First-principles data

full-Heusler Co2TiSi
functional: revTPSS
average volume per atom: 11.5 A^3/atom

NbRh3 (space group Pm-3m, No. 221)
functional: B3LYP
lattice parameter along the a axis: 3.903 Å
experiment: a = 3.857 Å (diffraction)

KNb3O8 (space group Cmcm)
functional: DFT (LDA)
lattice parameter along the a axis: 3.768 Å
lattice parameter b: 20.817 Å
lattice parameter c: 8.798 Å
experiment: a = 3.799, b = 21.16, c = 8.903 Å (diffraction, on the paper's own axes)

Rb2CuCl4 (space group Cmce, No. 64)
functional: LAK
compression modulus: 20 GPa